Relaxed structures from a DFT study of interstitial Mo in TeO2 (P41212)

They can include metastable forms and reference structures, such as a clean host or a free molecule. Learned potentials proposed many of the starting structures, and made any amorphous part.

A periodic cell (MoO32Te16, charge +3, net moment 1 μB), relaxed in HSE06 with forces of up to 0.31 eV/Å left:
49
Lattice="-9.6885 0 0 0 -9.6885 0 -4.8443 -4.8443 7.7035" pbc="T T T"
Te -4.686 -4.8 0.039
Te -4.605 -9.572 0.124
Te -9.429 -4.686 0.114
O -3.06 -6.08 0.525
O -7.645 -1.354 0.504
O -7.94 -5.911 0.644
O -3.357 -1.295 0.64
O -8.628 -8.469 1.335
O -4.163 -8.409 1.513
O -4.127 -3.734 1.473
O -8.962 -3.497 1.488
Te -2.563 -7.066 2.028
Te -2.554 -2.354 2.018
Te -7.307 -6.978 2.067
Te -7.278 -2.473 2.207
O -10.985 -10.404 2.372
O -6.076 -10.473 2.544
O -10.952 -5.52 2.486
O -6.147 -5.327 2.546
O -8.516 -11.383 3.349
O -3.643 -11.517 3.446
O -8.545 -6.609 3.416
O -3.755 -6.451 3.388
Te -9.852 -9.833 3.757
Te -4.842 -4.8 3.774
Te -5.022 -9.81 3.936
Te -9.819 -4.992 3.895
O -11.306 -3.455 4.161
O -6.684 -3.38 4.23
O -11.442 -8.531 4.299
O -6.551 -8.481 4.338
O -10.322 -10.887 5.252
O -10.439 -6.018 5.317
O -5.598 -5.72 5.313
O -5.597 -10.847 5.391
Te -12.024 -12.073 5.523
Te -7.209 -12.084 5.752
Te -7.298 -7.627 5.832
Te -11.894 -7.528 5.806
O -13.216 -4.046 5.851
O -8.291 -9.21 6.334
O -13.18 -9.036 6.367
O -8.408 -4.081 6.407
O -5.942 -12.885 6.952
O -11.306 -12.95 7.149
O -10.636 -8.07 7.091
O -5.96 -7.83 7.116
Te -5.712 -5.116 7.183
Mo -12.821 -14.243 7.614

A periodic cell (MoO32Te16, charge +2), relaxed in HSE06 with forces of up to 0.13 eV/Å left:
49
Lattice="-9.6885 0 0 0 -9.6885 0 -4.8443 -4.8443 7.7035" pbc="T T T"
Te -4.628 -9.644 0.111
Mo -8.085 -9.325 0.079
Te -9.495 -4.702 0.099
Te -1.099 -9.247 0.212
O -7.792 -1.332 0.287
O -2.952 -6.177 0.465
O -8.117 -6.138 0.646
O -3.334 -1.322 0.691
O -4.224 -8.461 1.507
O -4.01 -3.762 1.502
O -8.923 -3.64 1.555
O -8.188 -8.7 1.716
Te -2.582 -7.148 2.019
Te -2.542 -2.414 2.039
Te -7.164 -6.812 2.113
Te -7.303 -2.534 2.249
O -10.98 -10.384 2.449
O -6.23 -5.09 2.421
O -6.032 -10.482 2.485
O -10.901 -5.613 2.492
O -8.562 -11.32 3.26
O -3.913 -6.397 3.273
O -3.582 -11.572 3.506
O -8.429 -6.53 3.468
Te -9.877 -9.829 3.866
Te -5.08 -9.694 3.865
Te -9.819 -5.054 3.919
Te -4.934 -4.864 3.858
O -6.88 -3.31 4.077
O -6.49 -8.333 4.279
O -11.421 -3.632 4.253
O -11.454 -8.62 4.402
O -5.742 -5.883 5.177
O -10.38 -11.01 5.255
O -5.787 -10.689 5.274
O -10.395 -6.138 5.32
Te -12.13 -12.166 5.524
Te -7.317 -11.964 5.658
Te -7.026 -7.342 5.83
Te -11.912 -7.554 5.867
O -13.321 -4.132 5.988
O -8.261 -9.07 6.322
O -8.451 -13.731 6.446
O -13.136 -9.119 6.427
O -5.864 -12.742 6.491
O -5.817 -7.894 7.126
O -11.396 -13.058 7.248
O -10.685 -8.068 7.194
Te -9.409 -9.589 7.689

A periodic cell (MoO32Te16, net moment 2 μB), relaxed in HSE06 with forces of up to 0.17 eV/Å left:
49
Lattice="-9.6885 0 0 0 -9.6885 0 -4.8443 -4.8443 7.7035" pbc="T T T"
Te -9.449 -4.75 0.042
Te -1.21 -9.391 0.21
Mo -8.286 -9.318 0.176
O -7.798 -1.422 0.443
O -2.951 -6.182 0.46
O -8.029 -6.144 0.602
O -3.476 -1.351 0.675
O -4.223 -8.438 1.438
O -4.024 -3.828 1.506
O -8.877 -3.687 1.489
O -8.532 -8.443 1.813
Te -2.589 -7.205 1.982
Te -7.314 -2.462 2.036
Te -2.663 -2.393 2.012
Te -7.21 -6.971 2.105
O -6.141 -10.349 2.438
O -10.827 -5.659 2.449
O -6.159 -5.177 2.369
O -11.042 -10.396 2.512
O -8.573 -11.38 3.18
O -3.84 -6.403 3.268
O -3.774 -11.547 3.412
O -8.333 -6.446 3.531
Te -9.802 -9.849 3.822
Te -5.03 -9.76 3.803
Te -4.951 -4.865 3.783
Te -9.786 -5.024 3.867
O -6.847 -3.406 4.098
O -11.397 -3.57 4.2
O -6.475 -8.374 4.327
O -11.381 -8.577 4.411
O -5.69 -10.765 5.222
O -5.622 -5.929 5.172
O -10.218 -10.978 5.26
O -10.4 -6.071 5.294
Te -11.985 -12.206 5.63
Te -7.261 -12.046 5.596
Te -6.947 -7.308 5.829
Te -11.881 -7.531 5.862
O -13.212 -4.017 6.059
O -8.462 -4.064 6.348
O -13.083 -9.131 6.385
O -8.219 -9.044 6.372
O -5.87 -12.772 6.578
O -5.738 -7.926 7.111
O -11.07 -12.945 7.177
O -10.667 -8.062 7.188
Te -9.586 -14.386 7.701
Te -9.396 -9.636 7.662

A periodic cell (MoO32Te16, charge -1, net moment 1 μB), relaxed in HSE06 with forces of up to 0.11 eV/Å left:
49
Lattice="-9.6885 0 0 0 -9.6885 0 -4.8443 -4.8443 7.7035" pbc="T T T"
Te -4.537 -4.781 0.012
Te -1.094 -9.313 0.237
Mo -8.157 -9.001 0.236
O -2.947 -6.196 0.472
O -7.725 -1.19 0.451
O -8.251 -6.541 0.606
O -3.479 -1.296 0.677
O -4.241 -8.402 1.411
O -8.78 -3.777 1.402
O -3.957 -3.804 1.526
Te -2.563 -7.233 1.99
Te -7.318 -2.347 1.958
Te -2.608 -2.317 2.014
O -8.697 -8.616 2.147
Te -7.296 -7.265 2.126
O -6.105 -5.318 2.292
O -10.801 -5.712 2.411
O -6.153 -10.31 2.503
O -11.046 -10.272 2.558
O -8.665 -11.393 3.074
O -3.783 -6.397 3.32
O -3.78 -11.478 3.375
O -8.406 -6.446 3.652
Te -4.981 -4.909 3.725
Te -4.997 -9.765 3.85
Te -9.761 -5.077 3.839
Te -9.74 -9.826 3.858
O -11.49 -3.482 4.045
O -6.913 -3.393 4.014
O -11.309 -8.488 4.448
O -6.468 -8.398 4.407
O -10.238 -11.039 5.245
O -5.668 -10.79 5.237
O -5.648 -5.93 5.173
O -10.532 -5.966 5.332
Te -11.991 -12.162 5.54
Te -7.295 -12.106 5.556
Te -11.874 -7.473 5.891
Te -6.941 -7.294 5.862
O -13.166 -3.999 6.067
O -8.435 -4.089 6.32
O -13.06 -9.216 6.381
O -8.211 -9.027 6.424
O -5.87 -12.858 6.452
O -11.027 -12.931 7.061
O -5.705 -7.942 7.123
O -10.671 -8.025 7.224
Te -9.595 -14.361 7.683
Te -14.32 -9.636 7.694

A periodic cell (MoO32Te16, charge -2), relaxed in HSE06:
49
Lattice="-9.6885 0 0 0 -9.6885 0 -4.8443 -4.8443 7.7035" pbc="T T T"
Te -4.894 -4.359 0.04
Te -9.587 -4.58 0.112
O -3.013 -1.071 0.623
O -9.044 -7.835 0.698
Mo -4.846 -6.665 0.711
O -7.753 -0.719 0.701
O -9.171 -3.027 1.099
O -4.314 -8.579 1.336
O -8.166 -5.402 1.545
O -4.218 -3.269 1.458
Te -7.355 -7.11 1.73
Te -7.471 -2.147 1.887
Te -2.548 -6.949 2.108
Te -2.537 -2.208 2.095
O -6.027 -10.456 2.539
O -10.98 -10.255 2.486
O -10.964 -5.462 2.46
O -5.614 -6.303 2.65
O -8.567 -11.307 3.297
O -3.609 -11.323 3.515
Te -9.824 -9.729 3.861
O -8.755 -6.779 3.896
O -3.313 -6.745 3.874
Te -9.669 -5.187 3.89
O -6.707 -4.101 3.909
Te -5.109 -9.828 4.028
Te -5.079 -5.015 3.971
O -11.389 -3.433 4.185
O -6.715 -8.596 4.424
O -11.346 -8.55 4.583
O -10.304 -10.897 5.218
O -5.738 -10.988 5.32
O -10.733 -5.884 5.347
O -5.441 -6.184 5.395
Te -7.342 -12.46 5.699
Te -11.84 -12.214 5.702
Te -12.11 -7.263 5.673
Te -7.219 -7.404 5.77
O -12.997 -4.281 6.135
O -8.709 -8.718 6.216
O -8.405 -4.549 6.191
O -13.335 -9.161 6.348
O -5.842 -13.288 6.392
O -10.487 -12.821 6.917
O -6.246 -8.222 7.167
O -10.983 -7.814 7.311
O -7.812 -11.743 7.372
Te -14.236 -14.292 7.515
Te -9.481 -4.999 7.689

A periodic cell (MoO32Te16, charge -3, net moment 1 μB), relaxed in HSE06 with forces of up to 0.14 eV/Å left:
49
Lattice="-9.6885 0 0 0 -9.6885 0 -4.8443 -4.8443 7.7035" pbc="T T T"
Te -5.009 -4.38 0.009
Te -9.609 -4.637 0.112
Te -4.696 -0.217 0.068
O -7.757 -0.772 0.648
Mo -4.891 -6.699 0.662
O -3.109 -1.161 0.722
O -9 -7.919 0.755
O -9.186 -3.017 1.033
O -4.4 -8.6 1.347
O -7.961 -5.306 1.342
O -4.357 -3.318 1.491
Te -7.339 -7.059 1.741
Te -2.479 -6.7 1.832
Te -7.522 -2.209 1.834
Te -2.638 -2.333 2.14
O -11.017 -10.356 2.448
O -6.082 -10.447 2.547
O -5.551 -6.304 2.635
O -10.45 -5.475 2.584
O -8.596 -11.335 3.26
O -3.657 -11.398 3.575
Te -9.874 -9.755 3.78
O -3.134 -6.498 3.767
Te -4.98 -5.013 3.937
Te -5.182 -9.824 4.044
O -6.644 -4.125 3.971
Te -9.524 -5.066 4.122
O -8.502 -6.632 4.177
O -11.401 -3.458 4.194
O -6.729 -8.569 4.463
O -11.375 -8.526 4.457
O -10.339 -10.865 5.188
O -5.865 -11.003 5.302
O -5.311 -6.15 5.384
O -10.687 -5.892 5.425
Te -12.139 -7.202 5.504
Te -7.342 -12.498 5.688
Te -11.859 -12.209 5.7
Te -7.252 -7.395 5.84
O -13.021 -4.266 6.125
O -8.791 -8.605 6.214
O -13.485 -9.19 6.261
O -8.349 -4.601 6.377
O -5.85 -13.204 6.504
O -10.494 -12.857 6.855
O -6.33 -8.396 7.23
O -7.876 -11.687 7.307
O -11.108 -7.877 7.287
Te -14.25 -14.321 7.504

A periodic cell (MoO32Te16), relaxed in HSE06 with forces of up to 0.16 eV/Å left:
49
Lattice="-9.6885 0 0 0 -9.6885 0 -4.8443 -4.8443 7.7035" pbc="T T T"
Te -4.696 -9.563 0.023
Te -9.443 -4.798 0.051
Te -1.067 -9.258 0.203
Mo -8.096 -9.158 0.158
O -2.949 -6.232 0.447
O -7.688 -1.152 0.411
O -8.259 -6.436 0.644
O -3.427 -1.294 0.621
O -4.218 -8.454 1.458
O -8.81 -3.771 1.496
O -3.944 -3.799 1.513
Te -2.541 -7.222 1.987
Te -2.583 -2.321 2.011
O -8.613 -8.65 2.07
Te -7.332 -7.205 2.141
Te -7.287 -2.476 2.153
O -10.842 -5.674 2.404
O -6.142 -5.275 2.355
O -6.143 -10.384 2.525
O -11.045 -10.256 2.519
O -8.683 -11.372 3.073
O -3.766 -11.473 3.348
O -3.78 -6.417 3.308
O -8.43 -6.461 3.577
Te -4.94 -4.937 3.748
Te -9.772 -9.817 3.85
Te -9.804 -5.054 3.84
Te -5.01 -9.758 3.853
O -11.481 -3.487 4.031
O -6.953 -3.295 3.987
O -11.349 -8.521 4.443
O -6.475 -8.381 4.36
O -10.256 -11.037 5.24
O -5.656 -5.928 5.176
O -5.693 -10.765 5.259
O -10.517 -5.995 5.306
Te -12.032 -12.161 5.528
Te -7.321 -12.021 5.612
Te -11.874 -7.508 5.9
Te -6.931 -7.322 5.861
O -13.198 -4.017 6.004
O -8.463 -4.026 6.347
O -5.884 -12.892 6.354
O -8.186 -9.059 6.404
O -13.001 -9.209 6.466
O -11.191 -12.929 7.119
O -5.68 -7.924 7.109
O -10.614 -7.999 7.207
Te -9.386 -9.602 7.699

A periodic cell (MoO32Te16, charge +6), relaxed in HSE06 with forces of up to 0.24 eV/Å left:
49
Lattice="-9.6885 0 0 0 -9.6885 0 -4.8443 -4.8443 7.7035" pbc="T T T"
Te -9.507 -4.743 0.03
Te -4.204 -0.051 0.001
O -3.003 -6.145 0.423
O -7.973 -1.46 0.517
O -2.996 -1.476 0.478
O -8.053 -6.066 0.641
Mo -7.519 -9.459 0.669
O -3.88 -8.643 1.472
O -4.085 -3.85 1.517
O -8.738 -8.768 1.611
O -8.993 -3.734 1.626
O -6.221 -9.938 2.038
Te -2.494 -7.011 1.98
Te -2.559 -2.334 2.134
Te -7.307 -6.734 2.219
Te -7.465 -2.694 2.189
O -6.198 -5.154 2.425
O -11.105 -10.435 2.545
O -11.133 -5.387 2.562
O -3.989 -11.352 3.161
O -3.931 -6.485 3.164
O -8.504 -11.413 3.396
O -8.635 -6.382 3.46
Te -5.017 -9.582 3.56
Te -4.734 -4.757 3.59
Te -10.024 -9.868 3.943
Te -9.995 -4.937 3.989
O -6.721 -3.382 4.027
O -6.533 -8.213 4.194
O -11.487 -8.561 4.38
O -11.743 -3.606 4.453
O -5.839 -10.599 4.925
O -5.553 -5.597 5.211
O -10.516 -11.038 5.399
O -10.471 -6.067 5.373
Te -7.168 -11.894 5.456
Te -7.197 -7.622 5.845
Te -12.102 -12.153 5.87
Te -11.925 -7.543 5.909
O -8.279 -9.199 6.268
O -13.106 -9.157 6.422
O -5.641 -12.564 6.464
O -7.738 -4.289 6.491
O -13.318 -4.373 6.694
Te -5.573 -4.72 6.909
O -5.814 -7.969 7.054
O -10.63 -8.064 7.171
O -11.195 -13.068 7.35
Te -9.482 -9.673 7.701

A periodic cell (MoO32Te16, charge +1, net moment 1 μB), relaxed in HSE06 with forces of up to 0.11 eV/Å left:
49
Lattice="-9.6885 0 0 0 -9.6885 0 -4.8443 -4.8443 7.7035" pbc="T T T"
Te -4.677 -9.614 0.091
Mo -8.141 -9.363 0.086
Te -9.467 -4.728 0.106
Te -1.126 -9.277 0.23
O -7.775 -1.346 0.34
O -2.945 -6.205 0.452
O -8.108 -6.132 0.651
O -3.403 -1.326 0.681
O -4.229 -8.46 1.498
O -3.994 -3.79 1.492
O -8.909 -3.647 1.555
O -8.312 -8.563 1.772
Te -2.578 -7.178 2.006
Te -2.578 -2.391 2.031
Te -7.203 -6.936 2.109
Te -7.293 -2.551 2.248
O -6.231 -5.085 2.42
O -6.064 -10.45 2.494
O -11 -10.364 2.471
O -10.866 -5.638 2.47
O -8.576 -11.323 3.221
O -3.89 -6.395 3.269
O -3.654 -11.563 3.463
O -8.402 -6.527 3.509
Te -4.949 -4.869 3.811
Te -9.839 -9.826 3.86
Te -5.057 -9.723 3.867
Te -9.802 -5.057 3.901
O -6.912 -3.307 4.09
O -11.377 -3.584 4.207
O -6.473 -8.346 4.3
O -11.434 -8.596 4.406
O -5.709 -5.886 5.182
O -10.308 -10.983 5.271
O -5.76 -10.713 5.279
O -10.416 -6.104 5.317
Te -12.093 -12.211 5.57
Te -7.328 -11.966 5.675
Te -6.991 -7.32 5.831
Te -11.908 -7.549 5.867
O -13.28 -4.088 5.961
O -8.247 -9.065 6.34
O -8.5 -13.703 6.42
O -13.114 -9.123 6.434
O -5.888 -12.774 6.494
O -5.79 -7.894 7.124
O -10.676 -8.06 7.193
O -11.363 -13.031 7.258
Te -9.417 -9.597 7.676

A periodic cell (MoO32Te16, charge -2), relaxed in HSE06 with forces of up to 0.17 eV/Å left:
49
Lattice="-9.6885 0 0 0 -9.6885 0 -4.8443 -4.8443 7.7035" pbc="T T T"
Te -4.547 -9.638 0.046
Te -4.566 -4.415 0.181
O -3.068 -5.897 0.552
O -3.094 -0.939 0.647
Mo -6.358 -6.482 0.843
O -8.019 -0.799 0.766
O -7.689 -5.089 1.032
O -9.283 -3.14 1.144
O -9.479 -8.184 1.224
O -4.365 -8.187 1.304
Te -7.549 -2.259 1.84
Te -2.538 -7.111 1.872
O -4.515 -3.759 1.948
Te -2.3 -2.421 2.134
O -10.669 -5.818 2.212
Te -7.806 -8.177 2.326
O -10.834 -10.672 2.449
O -5.87 -10.516 2.356
O -5.948 -5.929 2.662
O -3.435 -6.484 3.38
O -8.403 -11.465 3.458
O -3.484 -11.502 3.467
O -8.509 -6.964 3.603
O -11.169 -3.59 3.56
Te -9.821 -4.991 3.665
Te -4.804 -9.958 3.776
Te -4.93 -4.983 3.9
Te -9.712 -9.833 4.055
O -6.186 -8.366 4.109
O -6.618 -3.735 4.225
O -11.278 -8.389 4.441
O -5.487 -11.002 5.167
O -10.596 -5.787 5.157
O -10.399 -10.908 5.403
O -8.3 -9.296 5.371
O -5.54 -6.052 5.36
Te -7.205 -12.293 5.6
Te -7.136 -7.654 5.583
Te -11.984 -7.277 5.757
Te -12.18 -11.999 5.978
O -13.182 -8.924 6.201
O -8.543 -4.079 6.193
O -13.349 -4.04 6.407
O -6.115 -8.44 6.939
O -6.171 -12.904 7.04
O -10.897 -7.657 7.233
O -10.903 -12.666 7.282
Te -4.924 -14.381 7.621
Te -14.164 -9.526 7.691

A periodic cell (MoO32Te16, charge -2, net moment 2 μB), relaxed in HSE06 with forces of up to 0.17 eV/Å left:
49
Lattice="-9.6885 0 0 0 -9.6885 0 -4.8443 -4.8443 7.7035" pbc="T T T"
Te -4.575 -9.6 0.036
Te -4.533 -4.411 0.202
O -3.056 -5.891 0.571
O -3.119 -0.901 0.655
O -8.022 -0.82 0.76
Mo -6.372 -6.43 0.882
O -7.733 -5.119 0.969
O -9.294 -3.156 1.138
O -9.415 -8.174 1.202
O -4.374 -8.158 1.309
Te -7.556 -2.264 1.849
Te -2.539 -7.122 1.884
O -4.492 -3.751 1.969
Te -2.3 -2.401 2.113
O -10.654 -5.843 2.196
O -10.831 -10.66 2.443
O -5.878 -10.529 2.363
Te -7.784 -8.227 2.352
O -5.94 -5.934 2.703
O -3.418 -6.481 3.396
O -8.412 -11.47 3.462
O -3.47 -11.499 3.474
O -11.148 -3.591 3.519
O -8.507 -6.986 3.608
Te -9.807 -5.002 3.639
Te -4.793 -9.973 3.773
Te -4.908 -4.978 3.925
Te -9.719 -9.825 4.066
O -6.177 -8.359 4.115
O -6.599 -3.731 4.24
O -11.283 -8.381 4.446
O -10.587 -5.775 5.141
O -5.486 -10.989 5.173
O -10.409 -10.906 5.406
O -8.308 -9.283 5.39
O -5.528 -6.046 5.38
Te -7.205 -12.292 5.61
Te -7.154 -7.631 5.564
Te -11.977 -7.264 5.763
Te -12.152 -12.08 5.96
O -13.221 -8.882 6.183
O -8.531 -4.07 6.184
O -13.376 -4.087 6.382
O -6.152 -8.414 6.942
O -6.164 -12.887 7.055
O -10.884 -7.674 7.228
O -10.927 -12.736 7.266
Te -4.933 -14.385 7.629
Te -14.223 -9.507 7.643

A periodic cell (MoO32Te16, charge -4), relaxed in HSE06 with forces of up to 0.13 eV/Å left:
49
Lattice="-9.6885 0 0 0 -9.6885 0 -4.8443 -4.8443 7.7035" pbc="T T T"
Te -4.545 -4.493 0.023
Te -4.306 -9.656 0.057
O -3.065 -1.53 0.449
O -2.976 -5.795 0.486
O -7.992 -0.938 0.684
Mo -6.349 -6.405 0.932
O -7.707 -5.23 1.009
O -9.288 -3.225 1.142
O -9.42 -8.25 1.242
O -4.75 -7.334 1.692
O -4.316 -3.68 1.731
Te -7.56 -2.322 1.84
Te -2.884 -7.02 1.94
Te -2.454 -2.501 2.019
Te -7.721 -8.281 2.22
O -10.711 -5.859 2.238
O -5.923 -10.561 2.428
O -11.078 -10.595 2.488
O -6.14 -5.586 2.919
O -3.601 -11.632 3.406
O -8.583 -11.497 3.353
O -3.368 -6.137 3.546
O -8.421 -7.196 3.625
Te -9.884 -5.035 3.691
Te -4.776 -10.001 3.788
Te -9.847 -9.876 3.844
O -11.134 -3.679 3.856
Te -4.899 -4.757 3.951
O -5.975 -8.277 4.157
O -6.607 -3.452 4.202
O -11.446 -8.467 4.395
O -8.138 -9.43 5.199
O -10.48 -6.064 5.167
O -5.475 -10.891 5.258
O -10.338 -10.828 5.348
Te -7.261 -7.792 5.438
O -5.371 -5.675 5.554
Te -7.284 -12.294 5.682
Te -11.972 -7.291 5.746
O -8.326 -4.289 6.037
Te -11.985 -11.992 6.162
O -13.264 -8.995 6.214
O -13.208 -13.7 6.479
O -6.165 -8.439 6.938
O -6.095 -12.848 7.025
O -10.573 -12.725 7.215
O -10.972 -7.824 7.229
Te -4.914 -14.395 7.506
Te -14.374 -9.527 7.613

A periodic cell (MoO32Te16, charge +6), relaxed in DD-RSH-CAM with forces of up to 0.11 eV/Å left:
49
Lattice="-9.6885 0 0 0 -9.6885 0 -4.8443 -4.8443 7.7035" pbc="T T T"
Te -4.413 -9.508 0.043
O -8.214 -1.582 0.217
O -3.147 -6.023 0.54
O -3.237 -1.277 0.549
O -8.407 -6.178 0.626
O -8.812 -8.773 1.336
O -4.145 -8.425 1.502
O -9 -3.684 1.505
O -4.173 -3.701 1.452
Te -7.486 -2.395 1.835
Te -2.662 -2.453 1.916
Te -2.567 -7.026 1.991
O -6.18 -10.388 2.265
O -10.979 -5.49 2.442
O -11.071 -10.605 2.636
Te -7.035 -7.115 2.656
O -6.093 -5.504 2.835
O -3.867 -11.575 3.223
O -8.497 -11.453 3.219
O -3.697 -6.514 3.375
O -8.568 -6.592 3.492
Te -4.943 -9.987 3.579
Te -9.766 -9.871 3.692
Te -9.883 -4.955 3.832
Te -4.744 -4.876 4.014
O -11.446 -3.531 4.232
O -6.644 -8.129 4.285
O -11.249 -8.693 4.417
O -6.289 -3.641 4.575
O -5.604 -10.767 5.115
O -10.061 -11.001 5.249
O -10.431 -6.038 5.222
Te -11.796 -11.751 5.285
O -5.339 -6.076 5.389
Te -6.952 -12.12 5.778
Te -11.756 -7.504 5.751
Te -7.442 -7.421 5.872
O -8.179 -9.084 6.363
O -13.589 -4.399 6.404
O -13.031 -9.062 6.513
O -7.924 -13.744 6.626
O -11.715 -12.538 6.992
O -10.51 -7.937 7.065
O -5.959 -7.655 7.076
O -5.591 -12.3 7.199
Te -5.043 -5.767 7.276
Mo -13.556 -12.698 7.653
Te -9.488 -9.584 7.698
Te -14.353 -9.499 7.698

A periodic cell (MoO32Te16, charge +5, net moment 1 μB), relaxed in DD-RSH-CAM with forces of up to 0.18 eV/Å left:
49
Lattice="-9.6885 0 0 0 -9.6885 0 -4.8443 -4.8443 7.7035" pbc="T T T"
Te -9.41 -4.655 0.111
Te -4.644 -4.738 0.076
Te -4.539 -9.629 0.18
Mo -8.003 -9.272 0.171
O -3.025 -5.97 0.524
O -7.593 -1.252 0.563
O -3.09 -1.211 0.603
O -7.958 -5.885 0.67
O -3.998 -3.597 1.41
O -8.927 -3.419 1.415
O -8.745 -8.513 1.506
O -4.101 -8.385 1.461
Te -2.512 -7.044 1.927
Te -2.34 -2.363 1.861
Te -7.226 -6.754 2.126
Te -7.294 -2.439 2.185
O -10.918 -10.396 2.269
O -6.055 -5.225 2.425
O -10.919 -5.57 2.522
O -6.004 -10.49 2.562
O -8.492 -11.295 3.297
O -3.742 -6.448 3.25
O -3.296 -11.522 3.469
O -8.432 -6.379 3.454
Te -9.889 -9.8 3.673
Te -4.748 -4.881 3.719
Te -5.208 -9.681 4.005
Te -9.875 -5.025 3.967
O -11.455 -8.643 4.338
O -6.702 -8.494 4.307
O -6.722 -3.407 4.288
O -11.626 -3.855 4.458
O -10.505 -11.072 4.963
O -5.533 -5.904 5.085
Te -12.162 -11.956 5.164
O -10.339 -6.237 5.277
O -5.715 -10.826 5.375
Te -7.313 -12.051 5.693
Te -11.861 -7.558 5.797
Te -7.405 -7.635 5.83
O -8.408 -9.194 6.266
O -4.036 -4.253 6.293
O -13.202 -9.044 6.357
O -8.538 -4.088 6.398
Te -5.851 -5.016 6.884
O -6.184 -12.812 7.029
O -10.689 -8.102 7.135
O -6.091 -7.886 7.086
O -11.447 -13.18 7.573

A periodic cell (MoO32Te16, charge +4), relaxed in DD-RSH-CAM with forces of up to 0.19 eV/Å left:
49
Lattice="-9.6885 0 0 0 -9.6885 0 -4.8443 -4.8443 7.7035" pbc="T T T"
Te -4.627 -4.664 0.042
Te -4.556 -9.583 0.126
Te -9.441 -4.631 0.089
Mo -8.131 -9.361 0.197
O -3.004 -5.902 0.527
O -7.955 -5.899 0.632
O -7.675 -1.324 0.593
O -3.096 -1.077 0.638
O -4.184 -8.285 1.374
O -4.069 -3.512 1.386
O -8.667 -8.489 1.544
O -8.935 -3.475 1.458
Te -2.506 -7.043 1.878
Te -2.484 -2.295 1.96
Te -7.189 -6.74 2.082
Te -7.307 -2.487 2.226
O -10.915 -10.406 2.396
O -6.026 -5.221 2.373
O -6.029 -10.539 2.542
O -10.873 -5.608 2.476
O -3.675 -6.473 3.236
O -8.488 -11.391 3.383
O -8.378 -6.356 3.429
O -3.467 -11.47 3.461
Te -4.757 -4.965 3.747
Te -9.929 -9.873 3.842
Te -5.115 -9.785 3.949
Te -9.873 -5.019 3.928
O -6.641 -8.592 4.309
O -11.638 -3.793 4.333
O -11.45 -8.653 4.381
O -6.682 -3.479 4.388
O -5.532 -6.082 4.989
O -10.526 -11.123 5.165
O -10.352 -6.21 5.242
Te -12.173 -12.103 5.413
O -5.631 -10.889 5.352
Te -7.277 -12.037 5.72
Te -7.227 -7.594 5.772
Te -11.887 -7.534 5.801
O -4.087 -4.233 6.152
O -8.366 -9.08 6.281
O -13.185 -9.008 6.372
O -8.516 -4.038 6.369
Te -5.735 -4.894 6.951
O -11.633 -13.173 7.115
O -10.709 -8.036 7.139
O -5.965 -7.902 7.078
O -6.194 -12.724 7.167

A periodic cell (MoO32Te16, charge +3, net moment 1 μB), relaxed in DD-RSH-CAM with forces of up to 0.18 eV/Å left:
49
Lattice="-9.6885 0 0 0 -9.6885 0 -4.8443 -4.8443 7.7035" pbc="T T T"
Te -4.555 -9.565 0.14
Te -4.681 -4.789 0.053
Te -9.406 -4.678 0.103
O -7.675 -1.349 0.546
O -3.096 -6.037 0.579
O -3.327 -1.264 0.641
O -7.906 -5.843 0.68
O -8.605 -8.404 1.251
O -8.978 -3.468 1.441
O -4.129 -8.404 1.503
O -4.157 -3.705 1.452
Te -2.593 -2.338 2.023
Te -2.586 -7.015 2.051
Te -7.326 -6.95 2.064
Te -7.335 -2.438 2.147
O -6.121 -10.472 2.543
O -11.038 -10.449 2.455
O -10.988 -5.503 2.507
O -6.158 -5.353 2.601
O -8.545 -11.383 3.315
O -3.716 -11.517 3.389
O -8.59 -6.595 3.361
O -3.771 -6.404 3.382
Te -9.873 -9.869 3.778
Te -4.87 -4.786 3.784
Te -5.052 -9.855 3.914
Te -9.844 -5.004 3.889
O -11.296 -3.452 4.17
O -11.422 -8.57 4.346
O -6.691 -3.421 4.259
O -6.563 -8.537 4.362
O -10.309 -10.921 5.258
O -10.464 -6.036 5.279
O -5.556 -5.701 5.334
O -5.61 -10.89 5.351
Te -11.988 -12.083 5.527
Te -7.175 -12.127 5.739
Te -7.278 -7.686 5.842
Te -11.876 -7.551 5.814
O -13.165 -4.044 5.865
O -8.29 -9.211 6.369
O -13.148 -9.026 6.395
O -8.372 -4.099 6.438
O -5.917 -12.915 6.927
O -11.287 -12.902 7.124
O -10.614 -8.07 7.069
O -5.935 -7.89 7.08
Te -5.657 -5.109 7.162
Mo -12.76 -14.221 7.604

A periodic cell (MoO32Te16, charge +2), relaxed in DD-RSH-CAM with forces of up to 0.18 eV/Å left:
49
Lattice="-9.6885 0 0 0 -9.6885 0 -4.8443 -4.8443 7.7035" pbc="T T T"
Te -4.603 -9.623 0.12
Mo -8.067 -9.323 0.078
Te -9.457 -4.68 0.107
Te -1.082 -9.247 0.199
O -7.777 -1.313 0.315
O -2.955 -6.149 0.507
O -8.079 -6.078 0.674
O -3.346 -1.284 0.701
O -4.207 -8.438 1.485
O -4.015 -3.734 1.484
O -8.914 -3.62 1.543
O -8.168 -8.646 1.672
Te -2.596 -7.121 2.034
Te -2.584 -2.38 2.038
Te -7.171 -6.782 2.123
Te -7.324 -2.508 2.246
O -6.075 -10.471 2.51
O -11.021 -10.392 2.475
O -10.92 -5.633 2.521
O -6.226 -5.093 2.454
O -8.592 -11.297 3.209
O -3.909 -6.353 3.235
O -8.437 -6.5 3.444
O -3.626 -11.574 3.466
Te -9.918 -9.863 3.87
Te -5.115 -9.727 3.879
Te -9.846 -5.068 3.926
Te -4.945 -4.874 3.858
O -6.926 -3.288 4.063
O -6.493 -8.378 4.315
O -11.436 -3.666 4.277
O -11.444 -8.656 4.445
O -5.75 -5.926 5.121
O -10.393 -11.058 5.227
O -5.801 -10.737 5.262
O -10.402 -6.168 5.292
Te -12.118 -12.205 5.542
Te -7.311 -11.995 5.647
Te -6.996 -7.374 5.835
Te -11.881 -7.578 5.882
O -13.319 -4.136 6.007
O -5.882 -12.809 6.446
O -8.21 -9.056 6.375
O -8.441 -13.727 6.463
O -13.092 -9.105 6.47
O -5.756 -7.913 7.079
O -11.403 -13.035 7.211
O -10.64 -8.076 7.167
Te -9.38 -9.572 7.697
